crystal; symmetry; system; method; remark; result; observed
ordered YAs0.5Sb0.5; -; film, in (11-20) orientation,, about 8 Å thick (on the ordered crystal's own axes), with La for the outermost Y; LDA; -; DOS within ~0.2 eV of E_F 0.222 states/eV per atom; -
Ni5Al3; Cmmm; As substituting for Al (next to 4 Al and 8 Ni), 1 in 12; PBEsol; -; substitution energy E_sub 0.95 eV; -
tantalum nitride (TaN); P-62m, no. 189; Co dopant on a Ta site (Co_Ta) (6-fold site), 1 in 18; PBEsol; -; DOS within ~0.4 eV of E_F 0.182 states/eV per atom; -
Sc4RuIr3; I4/mmm; -; HSE06; -; DOS within ~0.4 eV of E_F 0.247 states/eV per atom; -
Pd2AuSn4; R-3m, no. 166; (10-11)-oriented surface, 11.2 Å film; r2SCAN+rVV10; doubtful: it includes the strain energy of another functional's geometry; surface formation energy 0.86 J/m2; -
K3NbO2SeS; Cm; -; PBEsol; -; "ε_∞ (isotropic average) 3.157; orientationally averaged refractive index in the long-wavelength limit 1.777"; -
wurtzite-derived beryllium silicon nitride; -; In dopant on a Be site (In_Be), 1 in 8; r2SCAN; -; "total spin moment per cell 1 μB; maximum local spin moment 0.101 μB"; -
Hf4GaAsN2; P-6m2, no. 187; (11-20)-oriented surface, 8.2 Å film; PBEsol; -; surface formation energy 2.00 J/m2; -
Mg3Ga2GeO8; Cm; neutral O vacancy (site 8 of 8), 28-atom cell, from the pure elements; SevenNet-0 (machine-learned potential); -; defect formation energy 5.70 eV; -
ordered Sn0.2Ge0.8; I41/a, no. 88; -; PBEsol; -; "DOS within ~0.2 eV of E_F 0.022 states/eV per atom; G_Hill 39.68 GPa; E_VRH 97.67 GPa; elastic stiffness constant C11 106.1 GPa; elastic stiffness constant C12 33.56 GPa; elastic stiffness constant C13 41.35 GPa"; -
WO2Cl2; Cc; sheet, 2 layers; r2SCAN+rVV10; -; computed minimum direct energy gap 2.531 eV; bulk WO2Cl2 (Cc): band gap = 2.8 eV (UV-vis diffuse reflectance)
TaNb4CN4; I4mm, no. 107; (110)-oriented surface, 4.4 Å film; HSEsol; doubtful: it includes the strain energy of another functional's geometry; surface formation energy 1.58 J/m2; -
Hf3S2SeTe3; -; neutral Se vacancy in a sheet, 36-atom cell; r2SCAN+D3(BJ); doubtful; computed largest energy gap near the Fermi level 0.527 eV; -
V2Mn3Ru3; R3m, no. 160; neutral vacant Ru site (Va_Ru) (site 2 of 3), 32-atom cell; PBEsol; doubtful; "DOS within ~0.4 eV of E_F 0.924 states/eV per atom; spin polarization near the Fermi level 47.22 %; total spin moment per cell 25.1 μB; maximum local spin moment 3.027 μB"; -
La5TlSe4; I4/m, no. 87; -; BLYP; -; DOS within ~0.4 eV of E_F 0.556 states/eV per atom; -
In4Ga3AlN8; Cmm2; C substituting for N (next to 3 Ga and 1 In), 1 in 16; PBEsol; -; substitution energy E_sub 3.29 eV; -
MoPt6Ni5; -; film, in (001) orientation,, about 11 Å thick ({110} on the underlying tetragonal axes), with Fe for the outermost Ni; PBEsol; -; net magnetic moment μ 0.62 μ_B/atom; -
Sn2Te5; C2/m, no. 12; (100)-oriented surface, 17.5 Å film; HSE06; -; "average nearest-neighbor distance ⟨d_NN⟩ 2.842 Å; vertical distance between the film's topmost and bottommost nuclei 15.24 Å; minimum interatomic distance 2.781 Å"; -
KNaPdSe2; Cmc21, no. 36; -; PBEsol; -; effective mass of electrons 0.56 m_0; -
α-Ga4GeO8; C2/m, no. 12; Cd dopant on a Ga site (Cd_Ga) (6-fold site), 1 in 8; PBEsol; doubtful: the cell isn't fully relaxed; "total spin moment per cell 0.501 μB; maximum local spin moment 0.089 μB"; -
TaMnIr2; P4/mmm, no. 123; -; r2SCAN; -; "lattice parameter along the a axis 4.054 Å; c-axis length 3.629 Å"; -
NaO; Cmce; neutral Na vacancy, 32-atom cell, O-rich; SevenNet-l3i5 (machine-learned potential); -; defect formation energy -0.14 eV; -
Ta6FeRu; C2/m, no. 12; -; HSE06; -; ΔE_f -0.03 eV atom⁻¹; -
CsCl-type uranium antimonide; -; (110)-oriented surface, 13.0 Å film; PBEsol+SOC; -; "DOS within ~0.2 eV of E_F 2.556 states/eV per atom; maximum local spin moment 2.346 μB; largest absolute orbital contribution to an atom's magnetic moment 2.714 μB"; -
Sc6MoAs2; P-62m, no. 189; -; TM; -; DOS within ~0.2 eV of E_F 0.618 states/eV per atom; -
Ti2Ni2GeSi; Pmc21; (010) surface, 14.0 Å film; HISS; doubtful: it includes the strain energy of another functional's geometry; surface formation energy 2.73 J/m2; -
ordered Cs2Te1.5Se1.5; P1, no. 1; -; PBEsol; -; ΔE_f -0.83 eV atom⁻¹; -
hexagonal gadolinium trihydride; P-3c1, no. 165; neutral vacant H site (Va_H) (12-fold site), 24-atom cell, Gd-rich; r2SCAN; doubtful: it includes the strain energy of another functional's geometry; defect formation energy 0.02 eV; -
V7Pd; I4/mmm; Ni substituting for Pd, 1 in 4; r2SCAN; -; substitution energy E_sub 0.27 eV; -
ordered Cd0.2Zn0.8Se0.4Te0.6; Cm, no. 8; (010)-oriented surface, 8.5 Å film; PBEsol; -; computed energy gap 1.69 eV; -
HfZrO; P2/m, no. 10; -; HSE06; -; bulk elastic modulus 177 GPa; -
Fe3Co2; P4/mmm, no. 123; -; GAM; -; net magnetic moment μ 2.40 μ_B/atom; -